Simulation summary

When MgHgTe2 in I-42d, no. 122 (at 1 GPa) is calculated with EV93, the calculated energy gap is 1.34 eV.
We ran hybrid DFT (HSE06) on KAgN2S6 in R3m, no. 160 and found that its calculated energy gap is 0.00 eV.
We ran r²SCAN+rVV10 on Cs2SrPb2Se4 in C2/m, no. 12 and found that its calculated energy gap is 1.41 eV.
Experimentally, YBO2Se (Cmc21) has a band gap of 3.45 eV (optical). We ran LMBJ on YBO2Se in Cmc21, no. 36 and found that its calculated energy gap is 3.36 eV.
As measured, unstrained CaCuO2 (P4/mmm) has a band gap of 1.5 eV. When CaCuO2 in P4/mmm (-0.8% biaxial strain in the (110) plane) is calculated with DFT-PBEsol, the calculated energy gap is 0.00 eV.
In experiments on Al0.2Ga0.8As (alloy, F-43m), the band gap is 1.76 eV (film, low temperature, -400 mV bias, photocurrent onset). We ran DFT-PBEsol on Ga4AlAs5 in I-4m2, no. 119 and found that its calculated energy gap is 0.67 eV.
We ran HISS on Cs2KInBr4 in P2/m (at 6 GPa) and found that its calculated energy gap is 3.23 eV.
When NaBO2 in I-42d, no. 122 (using the AgBO2 cell parameters) is calculated with hybrid DFT (HSE06), the calculated energy gap is 7.32 eV.
Measurements on unstrained BaSi2 (phase not stated) find a band gap of 1.3 eV (approximate value). When BaSi2 in P6/mmm, no. 191 (uniaxial strain ε = -0.5% along [11-20]) is calculated with PBEsol+SOC, the calculated energy gap is 0.00 eV.
We ran r²SCAN+SOC on Y6C2NO3 in C2/m (at 4 GPa) and found that its calculated energy gap is 0.00 eV.
When YInSiGeO7 in P1, no. 1 is calculated with DFT (LDA), the calculated energy gap is 3.25 eV.
We ran hybrid DFT (HSE06) on CsTiO6Cl in P312 (+2.4% biaxial strain in the (0001) plane, other dimensions held) and found that its calculated energy gap is 2.62 eV.